* BaMn2Ge2 in I4/mmm, -2% biaxial strain in the (001) plane: PBEsol density of states N(E) averaged over approximately E_F ± 0.2 eV 0.606 states/eV per atom, spin polarization near the Fermi level -42.85 %, largest local spin magnetic moment μ_spin 2.291 μ_B, magnetocrystalline anisotropy energy (MAE, easy axis positive) 0.280 meV per atom, K_MCA (> 0 for an easy axis) 2.245 MJ/m³, orbital moment of the most magnetic element 0.028 μ_B; vs measured: unstrained BaMn2Ge2 (I4/mmm): ordered moment 3.66 μB (for Mn, 2 K, neutron powder diffraction)
* Hf2MoSe3Te3 in P3m1: rev-vdW-DF2 density of states N(E) averaged over approximately E_F ± 0.2 eV 0.309 states/eV per atom
* Sn3Be2Se4Te in R3m, on the lattice of Cd3Be2Se4Te: PBEsol density of states N(E) averaged over approximately E_F ± 0.2 eV 0.310 states/eV per atom
* ScRuCuSn in F-43m, on the lattice of ScCoCuSn: HSE06 density of states N(E) averaged over approximately E_F ± 0.2 eV 0.485 states/eV per atom, Fermi-surface average of v_F 5.963 10⁵ m/s
* SnGePb4 in Cm: r2SCAN density of states N(E) averaged over approximately E_F ± 0.2 eV 0.201 states/eV per atom
* Ag8Ni in I4/mmm, +3% biaxial strain in the (001) plane: r2SCAN (remark: doubtful) density of states N(E) averaged over approximately E_F ± 0.2 eV 0.323 states/eV per atom
* alpha-neptunium: BEEF-vdW density of states N(E) averaged over approximately E_F ± 0.2 eV 2.332 states/eV per atom
* V2Fe in P-3m1: SOGGA11 density of states N(E) averaged over approximately E_F ± 0.2 eV 1.235 states/eV per atom, Fermi-surface average of v_F 2.545 10⁵ m/s
* TiRu2Pt in P4/mmm: PBEsol+SOC density of states N(E) averaged over approximately E_F ± 0.2 eV 1.032 states/eV per atom
* CoPdNi2Si4 in Pm, -3% biaxial strain in the (001) plane: r2SCAN density of states N(E) averaged over approximately E_F ± 0.2 eV 0.258 states/eV per atom, mean biaxial stress (tension positive) -10.32 GPa
* Y2MnPd4As3 in P-4m2: PBEsol density of states N(E) averaged over approximately E_F ± 0.2 eV 0.509 states/eV per atom, spin polarization near the Fermi level 17.37 %, largest local spin magnetic moment μ_spin 3.883 μ_B
* Ni2CuSn in Fm-3m, -3% biaxial strain in the (111) plane, other dimensions held: LDA density of states N(E) averaged over approximately E_F ± 0.2 eV 0.467 states/eV per atom, Fermi-surface average of v_F 6.928 10⁵ m/s, ΔE vs. the undeformed cell 34.13 meV per atom, mean biaxial stress (tension positive) -15.72 GPa
* PdNiSi in P4/nmm: r2SCAN density of states N(E) averaged over approximately E_F ± 0.2 eV 0.131 states/eV per atom
* Ta2V3W in R-3m, +2% biaxial strain in the (11-20) plane, other dimensions held: LDA (remark: doubtful: the average over energy may be far from the value at the Fermi level itself, and can even change the other way) density of states N(E) averaged over approximately E_F ± 0.2 eV 0.580 states/eV per atom
* Mg2Ir3Ga in R-3m: optB88-vdW+SOC density of states N(E) averaged over approximately E_F ± 0.2 eV 0.859 states/eV per atom
* CoCu in Pm-3m: r2SCAN+SOC density of states N(E) averaged over approximately E_F ± 0.2 eV 0.899 states/eV per atom, largest local spin magnetic moment μ_spin 1.796 μ_B, largest orbital moment magnitude on any atom 0.102 μ_B
* Na3OsS4 in I4/mmm: LDA density of states N(E) averaged over approximately E_F ± 0.2 eV 0.627 states/eV per atom
* Ru4Ni5 in I4/mmm, on the lattice of Fe4Ni5: HSE06 (remark: doubtful: it relaxed to a cell whose proportions differ from the given one's by over 8%) density of states N(E) averaged over approximately E_F ± 0.2 eV 0.905 states/eV per atom
* K2PtCl6-type Rb2MoBr6: HSE06 density of states N(E) averaged over approximately E_F ± 0.2 eV 0.596 states/eV per atom, spin polarization near the Fermi level 100 %, largest local spin magnetic moment μ_spin 1.594 μ_B
* Na2UBr6 in Fm-3m: r2SCAN (remark: doubtful: the cells may be in different spin or electronic states, so their differences needn't come from the stated change) density of states N(E) averaged over approximately E_F ± 0.2 eV 0.941 states/eV per atom, largest local spin magnetic moment μ_spin 1.984 μ_B
* Mn7Pb in Fm-3m: PBEsol (remark: doubtful) density of states N(E) averaged over approximately E_F ± 0.2 eV 1.221 states/eV per atom, spin polarization near the Fermi level 4.97 %, largest local spin magnetic moment μ_spin 2.410 μ_B
* ScTiPd6 in P4/mmm, +1% biaxial strain in the (001) plane: vdW-DF2 (remark: doubtful) density of states N(E) averaged over approximately E_F ± 0.2 eV 0.405 states/eV per atom
* TaVSe4 in P2/m: r2SCAN+D3(BJ) density of states N(E) averaged over approximately E_F ± 0.2 eV 0.359 states/eV per atom, spin polarization near the Fermi level 52.70 %, largest local spin magnetic moment μ_spin 1.735 μ_B
* TaPdTe4 in Cm, +1% biaxial strain in the (100) plane: rev-vdW-DF2 density of states N(E) averaged over approximately E_F ± 0.2 eV 0.539 states/eV per atom, ΔE vs. the undeformed cell 1.503 meV per atom, mean biaxial stress (tension positive) 0.950 GPa
* indium bismuthide (InBi) in P4/nmm: PBEsol (remark: doubtful: it relaxed to a cell whose proportions differ from the given one's by over 8%) density of states N(E) averaged over approximately E_F ± 0.2 eV 0.292 states/eV per atom, Fermi-surface average of v_F 6.596 10⁵ m/s
* Mn5Au3 in P4/mmm: MS1 (remark: not the ground state) density of states N(E) averaged over approximately E_F ± 0.2 eV 0.514 states/eV per atom, spin polarization near the Fermi level -33.27 %, largest local spin magnetic moment μ_spin 4.055 μ_B
* Au2Bi3 in P6_3/mmc: HSE06 density of states N(E) averaged over approximately E_F ± 0.2 eV 0.404 states/eV per atom, Voigt–Reuss–Hill shear modulus 5.28 GPa, E_VRH 15.48 GPa, elastic stiffness constant C11 84.22 GPa, elastic stiffness constant C12 78.24 GPa, elastic stiffness constant C13 62.76 GPa
* Ti3NO2 in P-3m1: PBEsol density of states N(E) averaged over approximately E_F ± 0.2 eV 0.519 states/eV per atom
* Pd2CuSn4 in C2/m: WC density of states N(E) averaged over approximately E_F ± 0.2 eV 0.337 states/eV per atom
* Cr2CdC in R3m, on the lattice of Cr2AlC: r2SCAN density of states N(E) averaged over approximately E_F ± 0.2 eV 0.915 states/eV per atom, Fermi-surface average of v_F 2.364 10⁵ m/s, Voigt–Reuss–Hill shear modulus 143.5 GPa, E_VRH 369.1 GPa, elastic stiffness constant C11 479.8 GPa, elastic stiffness constant C12 165.9 GPa
* PuIn2 in Fd-3m: PBEsol density of states N(E) averaged over approximately E_F ± 0.2 eV 2.440 states/eV per atom, spin polarization near the Fermi level 83.15 %, largest local spin magnetic moment μ_spin 5.436 μ_B
* Nb5Co2 in I4/mmm: HSEsol density of states N(E) averaged over approximately E_F ± 0.2 eV 0.883 states/eV per atom